{"compound": "C15 LaMg₂", "method": "r²SCAN", "volume [Å3/atom]": 28.2, "experimental value": "volume 28.14 Å³/atom (diffraction)"}
{"compound": "CsBaI₃", "space_group": "Pm3̄m", "system": "using the CsPbI₃ cell parameters", "method": "B3PW91", "calculated smallest direct gap [eV]": 4.997}
{"compound": "Hf₂ZrSnO₈", "space_group": "I4̄2m", "method": "MACE-MPA-0+D3(BJ) (machine-learned potential)", "formation energy from the elements [eV/atom]": -3.22}
{"compound": "SnSi5C6", "space_group": "P3m1", "system": "-2% uniaxial strain along [0001]", "method": "PET-OMat-S (machine-learned potential)", "volume [Å3/atom]": 11.2}
{"compound": "LaAgOSe", "space_group": "I41md", "system": "at 2 GPa", "method": "GGA-PBEsol", "volume strain ε_V [%]": -2.523}
{"compound": "LiMg₆GaO₈", "space_group": "P4/mmm", "method": "CHGNet 0.3.0 (machine-learned potential)", "volume [Å3/atom]": 9.6}
{"compound": "Cs3As", "space_group": "Fm-3m", "system": "at 2 GPa", "method": "HSE", "calculated band gap [eV]": 1.25}
{"compound": "Lu₂MoN₂O₂", "space_group": "P6̄m2", "system": "P = 2.5 GPa", "method": "PBE+U", "remark": "doubtful", "spin polarization ratio near the Fermi energy [%]": -21.95}
{"compound": "CaCl₂", "system": "2D slab, in-plane uniaxial ε = +3%, ⊥ shortest lattice translation", "method": "DFT-LDA", "calculated band gap [eV]": 5.56}
{"compound": "MnFePt6", "space_group": "P4/mmm", "method": "GGA-PBEsol", "total DOS at the Fermi energy [states/eV per atom]": 0.781, "spin polarization ratio near the Fermi energy [%]": 7.54, "largest single-site spin moment (m_max) [μ_B]": 3.745}
{"compound": "Al2PSb", "space_group": "P-4m2", "method": "DFT-LDA", "calculated smallest direct gap [eV]": 0.551}
{"compound": "beta-TaNO", "method": "r²SCAN", "calculated smallest direct gap [eV]": 2.550, "experimental value": "smallest direct gap 2.67 eV (powder, optical)"}